DFT results

AgCuSn<sub>2</sub> (P3m1, #156) by SevenNet-0 (machine-learned potential) (remark: doubtful: the cell is unstable against strain in DFT) => elastic constant C11 39.40 GPa, elastic constant C12 46.51 GPa, elastic constant C13 48.97 GPa, elastic constant C33 45.13 GPa, elastic constant C44 -4.50 GPa
Sn<sub>2</sub>Ge (Fm-3m, #225) by PET-OMAD-S (machine-learned potential) => elastic constant C11 52.56 GPa, elastic constant C12 49.72 GPa, elastic constant C44 -8.06 GPa
BAlN<sub>2</sub> (R-3m, #166) by PBEsol (remark: doubtful: the cell is unstable against strain in DFT) => elastic constant C11 541.9 GPa, elastic constant C12 333.4 GPa, elastic constant C13 54.54 GPa, elastic constant C33 847.2 GPa, elastic constant C44 113.1 GPa
MgZnSe<sub>2</sub> (R-3m, #166) by SevenNet-l3i5 (machine-learned potential) => elastic constant C11 99.95 GPa, elastic constant C12 65.00 GPa, elastic constant C13 43.35 GPa, elastic constant C33 115.5 GPa, elastic constant C44 9.49 GPa
HfTiSi (F-43m, #216) by PBEsol (remark: doubtful: the cell is unstable against strain in DFT) => elastic constant C11 60.37 GPa, elastic constant C12 93.13 GPa, elastic constant C44 -21.30 GPa
PdAg<sub>2</sub>Sn (Fm-3m, #225) by PET-MAD-S 1.6 (machine-learned potential) (remark: doubtful: the cell is unstable against strain in DFT) => elastic constant C11 80.53 GPa, elastic constant C12 107.8 GPa, elastic constant C44 50.83 GPa
HfAu2Ga (Fm-3m) by PET-OMAD-S (machine-learned potential) => elastic constant C11 139.8 GPa, elastic constant C12 142.7 GPa, elastic constant C44 25.29 GPa
MoWAl<sub>6</sub> (P4/mmm, #123) by PBEsol (remark: doubtful: the cell is unstable against strain in DFT) => elastic constant C11 163.2 GPa, elastic constant C12 186.4 GPa, elastic constant C13 93.33 GPa, elastic constant C33 268.9 GPa, elastic constant C44 94.49 GPa
RbSe<sub>2</sub> (I4/mmm, #139) by PBE+D3 (remark: doubtful: the cell is unstable against strain in DFT) => elastic constant C11 15.59 GPa, elastic constant C12 15.23 GPa, elastic constant C13 2.03 GPa, elastic constant C33 23.43 GPa, elastic constant C44 -15.93 GPa
Cd<sub>2</sub>PbS<sub>3</sub> (I-4m2, #119) by PBEsol+D3 (remark: doubtful: the cell is unstable against strain in DFT) => elastic constant C11 73.47 GPa, elastic constant C12 43.44 GPa, elastic constant C13 58.31 GPa, elastic constant C33 72.54 GPa, elastic constant C44 -256.7 GPa
CdAg<sub>2</sub>S<sub>2</sub> (P-3m1, #164) by PET-OMat-S (machine-learned potential) => elastic constant C11 69.03 GPa, elastic constant C12 73.50 GPa, elastic constant C13 53.04 GPa, elastic constant C33 88.49 GPa, elastic constant C44 21.13 GPa
Ag<sub>2</sub>S (Pn-3m, #224) by PET-MAD-S 1.6 (machine-learned potential) => elastic constant C11 44.08 GPa, elastic constant C12 48.02 GPa, elastic constant C44 -2.64 GPa
PdAuSiSb (P3m1, #156) by PET-OMAD-S (machine-learned potential) (remark: doubtful: the cell is unstable against strain in DFT) => elastic constant C11 143.4 GPa, elastic constant C12 101.9 GPa, elastic constant C13 104.9 GPa, elastic constant C33 161.5 GPa, elastic constant C44 -18.16 GPa
PbTiO<sub>3</sub> (P4mm, #99), +0.75% equibiaxial strain in (001) by PBEsol => elastic constant C11 250.9 GPa, elastic constant C12 102.8 GPa, elastic constant C13 74.25 GPa, elastic constant C33 67.85 GPa, elastic constant C44 50.64 GPa [experimental value: unstrained PbTiO3 (P4mm): C44 = 65 GPa (single crystal, Brillouin scattering); unstrained PbTiO3 (perovskite, P4mm): C11 = 235 GPa (300 K, Brillouin scattering); unstrained PbTiO3 (tetragonal, P4mm): C12 = 90 GPa, C13 = 70 GPa, C33 = 66 GPa]
Zn<sub>3</sub>Ga<sub>2</sub> (R-3m, #166) by MACE-MPA-0 (machine-learned potential) => elastic constant C11 76.76 GPa, elastic constant C12 53.29 GPa, elastic constant C13 46.34 GPa, elastic constant C33 59.15 GPa, elastic constant C44 4.04 GPa
beta-NaN<sub>3</sub> by PET-MAD-S 1.6 (machine-learned potential) => elastic constant C11 36.05 GPa, elastic constant C12 12.37 GPa, elastic constant C13 21.33 GPa, elastic constant C33 102.1 GPa, elastic constant C44 0.15 GPa